Pr4As3 (space group I-43d) by r2SCAN with the coupling to phonons → Sommerfeld coefficient γ in r2SCAN 32.77 mJ/(mol K²)
CuAlGeSiAs4 (space group I-4) by r²SCAN → energy of formation -0.22 eV/atom
NaW3Te3 (space group C2/m) by r2SCAN+rVV10 → energy of formation -0.26 eV/atom
NaBiTe2 (space group Fd-3m), (100) surface by r2SCAN+rVV10 → ionization energy 5.08 eV
ordered ZnSe0.25S0.75 (space group P6_3mc) by r²SCAN → net moment 0.00 μB/atom
BeNa3F5 (space group P-43m) by r²SCAN → energy of formation -3.14 eV/atom
CuLiO2 (space group R-3m) by r2SCAN+U+rVV10 → bulk modulus 138 GPa
Zn2AuAg (space group Fm-3m) by r²SCAN → resistivity at 300 K of a square wire 8 nm wide in r2SCAN 17.2 μΩ cm
BeLiSb (space group P6_3mc) by r²SCAN → energy of formation -0.33 eV/atom
SmNiB4 (space group Pbam), (101) surface, no spin by r²SCAN → work function 3.56 eV
MgGeO3 (space group P6_3/mmc), no spin by r2SCAN+U → calculated band gap 2.52 eV; vs observed: MgGeO3 (Pbca): optical gap 5.68 eV (polycrystal, 295 K, diffuse reflectance)
Fe8MnTa7Sb8 (space group F-43m) by r²SCAN → calculated band gap 0.73 eV
FeMg4O5 (space group P2_1/m) by PBEsol+U → electronic permittivity 3.52, lowest optical vibration -52 cm⁻¹, highest vibration at Γ, with the longitudinal shift 679 cm⁻¹
CdPtMgLi (space group F-43m) by r2SCAN+rVV10 → density 8.55 g/cm³, cohesive energy 3.27 eV/atom, states at Fermi level 0.327 per eV per atom
TiSi2O6 (space group C2) by r²SCAN → density 2.58 g/cm³, energy above competing phases 53 meV/atom, cohesive energy 6.52 eV/atom
double perovskite WMnBa2O6 (space group Fm-3m) by r2SCAN+U (remark: without scattering by spins) → lattice thermal conductivity along a at 300 K by the Boltzmann equation in r2SCAN+U 4.31 W/(m K), lattice thermal conductivity along b at 300 K by the Boltzmann equation in r2SCAN+U 4.31 W/(m K), lattice thermal conductivity along c at 300 K by the Boltzmann equation in r2SCAN+U 4.31 W/(m K), lattice thermal conductivity in its best direction at 300 K by the Boltzmann equation in r2SCAN+U 4.31 W/(m K), mean lattice thermal conductivity with one isotope of each element at 300 K by the Boltzmann equation in r2SCAN+U 4.32 W/(m K)
Hf2CPo (space group P63/mmc) by GGA-PBEsol → bulk modulus 142 GPa
SbAs7Cl20 (space group P1) by rev-vdW-DF2 → density 2.62 g/cm³, energy above competing phases 82 meV/atom
marcasite FeTe2 (space group Pnnm) by r²SCAN → electronic permittivity by r2SCAN 20.01
Gd2Sn2O7 (space group Fd-3m) by r²SCAN → volume 13.1 Å³/atom
orthorhombic WO2, temperature: 300, grain: 50 by r2SCAN+U → lattice thermal conductivity along c at 300 K by the Boltzmann equation in r2SCAN+U 20.62 W/(m K), share of the lattice thermal conductivity in r2SCAN+U at 300 K that is left in grains of 50 nm 28 %
Zr3Mg2N5 (space group I4/mmm) by r2SCAN+rVV10 → least plasma energy over polarisations 3.06 eV, ratio of the second-greatest to the greatest of the three principal plasma energies 1, share of sunlight that a flat surface absorbs 57 %, transmittance of daylight through a film 10 nm thick 88 %, plasmonic quality −ε1/ε2 at 1064 nm 5.07, reflectance at 1064 nm 69 %
Fe15Ti6Si7 (space group R-3), double counting: fixed, bands: r2scan, kelvin: 600 by r2SCAN+DMFT at 600 K with a fixed double counting (remark: with mostly assumed scattering) → paramagnet's power factor at 600 K by DMFT 1.6 μW/(cm K²), paramagnet's electronic thermal conductivity at 600 K by DMFT 0.9 W/(m K)
In2CdSiP4 (space group I-42m) by r²SCAN → bulk modulus 75 GPa
Cu2SiTe3 (space group Pnnm), temperature: 300 by r²SCAN → lattice thermal conductivity in its best direction at 300 K by the Boltzmann equation in r2SCAN 2.06 W/(m K), mean lattice thermal conductivity with one isotope of each element at 300 K by the Boltzmann equation in r2SCAN 1.65 W/(m K), share of the heat-carrying phonons' scattering that is by four-phonon collisions at 300 K by the Boltzmann equation in r2SCAN 13.3 %, free path beyond which half of the heat is carried at 300 K by the Boltzmann equation in r2SCAN 53.7 nm, lattice thermal conductivity along a at 300 K by the Boltzmann equation in r2SCAN 1.37 W/(m K), lattice thermal conductivity along b at 300 K by the Boltzmann equation in r2SCAN 1.48 W/(m K)
WFeO3N (space group P-1) by r2SCAN+U → calculated band gap 1.76 eV
MnPdO4 (space group P2/c), double counting: following, bands: pbesol, kelvin: 600, wavelength: 633 by PBEsol+DMFT at 600 K with no U on the anions, paramagnetic, at long wavelengths → long-wave refractive index by DMFT 4.04
Zr6S (space group F222), (111) surface by r²SCAN → surface energy 1.62 J/m2
NiLaSb (space group F-43m), (210) surface, no spin by r²SCAN → surface energy 1.00 J/m2
W3Fe2O8 (space group Cc) by r2SCAN+U → net moment 0.00 μB/atom
V2TiO6 (space group Pmn2_1) by r2SCAN+U → lead of parallel spins over the best other order 7 meV per magnetic atom
CuLi3OI3 (space group R-3) by a learned potential, on a structure that the potential relaxed and DFT didn't → volume by a learned potential, on a structure that it relaxed and DFT didn't 24.52 Å³ per atom, formation energy by a learned potential, on a structure that it relaxed and DFT didn't -1.100 eV per atom, energy above rivals by a learned potential, on a structure that it relaxed and DFT didn't 179 meV per atom